Q: What does GGA-PBEsol give for Mn₂CoCuSb₂ (P4̄m2)?
A: The atomic volume is 17 Å³/atom.

Task: estimate the WC result for CoTc (P4/mmm).
Answer: atomic volume 12 Å³/atom

Task: estimate the GGA-PBEsol result for Fe2Ni (C2/m).
Answer: atomic volume 11 Å³/atom

Task: estimate the GGA-PBEsol result for Na$_{3}$SbO$_{4}$ (P2/c, no. 13).
Answer: atomic volume 12 Å³/atom
In the lab, Na3SbO4 (P2/c) shows a volume of 12.21 Å³/atom (diffraction).

Q: What does r²SCAN give for Sn$_{2}$Au$_{7}$Rb$_{2}$Cs$_{2}$ (R3m, no. 160)?
A: The atomic volume is 31 Å³/atom.

Q: What does SevenNet-l3i5 (machine-learned potential) give for Mn3Fe3GaP (P-4m2)?
A: The atomic volume is 12 Å³/atom.

Q: What does LDA give for CuAl (P-6m2, no. 187)?
A: The atomic volume is 13 Å³/atom.
As measured, CuAl (C2/m) has a volume of 14.03 Å³/atom (diffraction).

Q: What does WC give for ordered Hf$_{0.25}$Zr$_{0.25}$Ti$_{0.5}$S$_{2}$ (P2, no. 3)?
A: The atomic volume is 20 Å³/atom.